First-principles data

When Au2AgSb (space group Amm2, no. 38) is calculated with DFT (PBEsol) (remark: doubtful), the density of states within about 0.2 eV of the Fermi level is 0.314 states/eV per atom.
We ran DFT (PBE) on TiVGe2 (space group Pmm2) (+0.75% shear strain between [001] and [010]) and found that its density of states within about 0.2 eV of the Fermi level is 0.670 states/eV per atom, its mean Fermi velocity is 3.904 10⁵ m/s, its energy relative to the unstrained cell is 0.259 meV/atom and its shear stress is 0.722 GPa.
When TlGaPAs (space group Pmm2, no. 25) is calculated with PET-MAD-S 1.6 (machine-learned potential), the shear modulus (Hill average) is 31.04 GPa, the Young's modulus (Hill average) is 79.54 GPa, the Poisson's ratio (Hill average) is 0.281, the longitudinal speed of sound in a polycrystal is 4.032 km/s, the transverse speed of sound in a polycrystal is 2.224 km/s and the elastic Debye temperature is 251.9 K.
We ran DFT (PBE) on EuSrO2 (space group P2/m, no. 10) (uniaxial [001] strain of +3.6%) and found that its longest distance from O to its first shell of neighbours is 2.626 Å and its mean transverse strain is -0.790 %.
We ran DFT-LDA on cubic perovskite BaTiO3 (under biaxial strain of +2% in the (111) plane) and found that its hole mass (harmonic mean over directions) is 1.171 m_e.
We ran DFT (PBEsol) on ordered Si0.5Ge0.5 (space group C2/m, no. 12) (remark: doubtful) and found that its electron effective mass is 0.28 electron masses.
When Ni3Ru (space group R-3m) is calculated with DFT (PBE), the density of states within about 0.2 eV of the Fermi level is 1.699 states/eV per atom, the mean Fermi velocity is 2.357 10⁵ m/s, the spin polarisation near the Fermi level is -35.49 %, the shear modulus (Hill average) is 104.7 GPa, the Young's modulus (Hill average) is 270.8 GPa and the elastic constant C11 is 391.4 GPa.
When PdNi (space group R-3m) is calculated with EAM (force field), the volume is 13 Å³ per atom.
We ran DFT (PBEsol) on a free-standing 2D crystal of W2MoS5Se (remark: doubtful: it includes the strain energy of another functional's geometry) and found that its formation energy is -0.9 eV per atom.
When SnSi2S6 (space group C2, no. 5) is calculated with DFT (PBE), the lowest optical phonon at the zone centre (negative if imaginary) is 20.75 cm⁻¹.
We ran PET-OMat-S (machine-learned potential) on VIrSi (space group F-43m, no. 216) and found that its bulk modulus is 176 GPa.
When CuAu-ordered Ga0.5Al0.5As (space group P-4m2, no. 115) is calculated with DFT (PBE), the volume is 24 Å³ per atom.
When ordered Ga0.75Al0.25As (space group P-4m2, no. 115) is calculated with DFT (PBE), the shear modulus (Hill average) is 40.57 GPa, the Young's modulus (Hill average) is 100.2 GPa, the Poisson's ratio (Hill average) is 0.235, the Vickers hardness (empirical estimate) is 6.126 GPa and the longitudinal speed of sound in a polycrystal is 4.993 km/s.
When YAlN2 (space group Pm) is calculated with DFT (PBEsol), the density is 5.086 g/cm³, the mean distance to the nearest neighbour is 2.096 Å, the lattice constant a is 5.883 Å, the lattice constant b is 3.114 Å, the lattice constant c is 7.714 Å and the β of the conventional cell is 94.08 °.
When GaAl3As3Sb (space group R3m, no. 160) is calculated with GFN1-xTB (tight binding), the volume is 23 Å³ per atom.
When ordered W0.5Mo0.5 (space group P4/mmm, no. 123) is calculated with DFT (PBE), the density of states within about 0.2 eV of the Fermi level is 0.548 states/eV per atom.
When anatase TiO2 (space group I41/amd) (-1.2% biaxial strain in the (001) plane) is calculated with DFT (PBE), the volume is 12 Å³ per atom. In experiments on unstrained TiO2 (I41/amd), the volume is 12.01 Å³/atom (diffraction).
When AlBNAs (space group R3m, no. 160) is calculated with PET-OMAD-S (machine-learned potential), the bulk modulus is 147 GPa.
We ran MACE-MPA-0 (machine-learned potential) on Ga6Al2SbAs7 (space group P3m1, no. 156) and found that its elastic constant C44 is 25.62 GPa, its Poisson's ratio (Hill average) is 0.299, its Vickers hardness (empirical estimate) is 4.639 GPa, its longitudinal speed of sound in a polycrystal is 4.736 km/s, its transverse speed of sound in a polycrystal is 2.537 km/s and its elastic Debye temperature is 291.2 K.
When MgZnSi2N4 (space group Pc, no. 7) (uniaxial [010] strain of +2.4%) is calculated with vdW-DF2, the calculated band gap is 3.8 eV.
We ran DFT (PBEsol) on Li3FeN2 (space group Ibam) (-0.5% uniaxial strain along [010]) and found that its density of states within about 0.4 eV of the Fermi level is 0.377 states/eV per atom, its spin polarisation near the Fermi level is -30.29 %, its largest spin moment on one atom is 0.570 μB, its energy relative to the unstrained cell is 0.255 meV/atom and its uniaxial stress, positive in tension is -1.219 GPa.
We ran SevenNet-0 (machine-learned potential) on HfZrSiGeO8 (space group Imm2, no. 44) and found that its lowest optical phonon at the zone centre (negative if imaginary) is 46.61 cm⁻¹.
We ran PBE+D3(BJ) on ZnNSe3 (space group C2/m, no. 12) (pressure: 1.5 GPa) and found that its longest distance from Zn to its first shell of neighbours is 2.624 Å and its change in volume is -3.667 %.
When ZrN (space group P63/mmc, no. 194) is calculated with PET-MAD-S 1.6 (machine-learned potential), the formation energy is -2.0 eV per atom. In experiments on ZrN (Fm-3m), the formation enthalpy is -368.4 kJ/mol (298 K).